First-principles data

Q: What does PET-OMat-S (machine-learned potential) give for zinc-blende AlAs (space group F-43m)?
A: The volume per atom is 23.6 Å3/atom.
As measured, it has a volume of 22.67 Å³/atom (diffraction).

Task: estimate the PBE result for MgS (space group P63mc).
Answer: a 4.035 angstrom, lattice parameter c 19.66 angstrom, D_calc 2.026 g cm⁻³, mean NN distance 2.465 angstrom and shortest interatomic distance d_min 2.463 angstrom
Measurements on MgS (cubic, Fm-3m) find a density of 2.68 g/cm³ (theoretical density).

Task: estimate the optB88-vdW result for the tantalum niobium tungsten carbide TaNb2W3C5 (space group Cm).
Answer: formation energy from the elements -0.33 eV/atom

Q: What does LDA give for the (100) surface of InGa2Al2P5 (space group Imm2) (5.8 Å film)?
A: The ionization potential (IP) is 5.49 eV.

Task: estimate the HSE06+D3(BJ) result for neutral In_Ga in indium gallium aluminum nitride InGaAl2N4 (space group I-4) (40-atom cell).
Answer: calculated width of the largest electronic gap close to EF 3.247 eV and calculated energy separation between the highest filled and lowest empty states 3.247 eV

Task: estimate the rev-vdW-DF2 result for WMo3Se6Te2 (space group P3m1).
Answer: a 3.359 angstrom and lattice parameter c 26.60 angstrom

Q: What does PBEsol give for a nanosheet of 10H-lead iodide (space group P3m1) (1 layer)?
A: The ionization potential (IP) is 6.40 eV.

Q: What does r2SCAN+D3(BJ) give for a sheet of Ca2CuO2Br2 (space group I4/mmm) (2 layers)?
A: The density of states N(E) averaged over approximately EF ± 0.2 eV is 0.116 states/eV per atom.

Task: estimate the PBEsol result for a neutral Co-on-Ni antisite in CoNiSi4 (space group P4/mmm) (24-atom cell, from the pure elements).
Answer: defect formation energy -0.27 eV

Task: estimate the PBE result for the (10-10) vanadium aluminum carbide MAX phase surface (space group P63/mmc) (5.0 Å film).
Answer: work function 4.27 eV

Q: What does SCAN give for Au_Pt in fluorite-type PtIn2 (1 in 8)?
A: The density of states N(E) averaged over approximately EF ± 0.4 eV is 0.395 states/eV per atom.

Task: estimate the LAK result for ZrSi4GeN8 (space group I-4) (remark: doubtful: it includes the strain energy of another functional's geometry).
Answer: energy relative to the composition-weighted average of Si2GeN4 and ZrSi2N4 in their I-42d forms 70.59 meV/atom

Task: estimate the r2SCAN+D3(BJ) result for a nanosheet of W2MoS3Se3 (space group Cm) (2 layers) (remark: doubtful).
Answer: ionization potential (IP) 5.07 eV

Q: What does r2SCAN give for neutral V_Rh in spinel zinc rhodium oxide (56-atom cell)?
A: The calculated width of the largest electronic gap close to EF is 0.744 eV and the calculated energy separation between the highest filled and lowest empty states is 0.000 eV.
When undoped ZnRh2O4 (spinel, Fd-3m) is measured, the band gap is 2.2 eV (approximate value).

Q: What does PBE give for the (110) surface of thortveitite-type In2Ge2O7 (space group C2/m) (15.7 Å film) (remark: doubtful: it includes the strain energy of another functional's geometry)?
A: The surface energy per unit area is 0.83 J m⁻².

Task: estimate the PBE result for a (11-20)-oriented surface of scandium gallium nitride ScGaN2 (space group P3m1) (10.1 Å film).
Answer: electron affinity (EA) 2.04 eV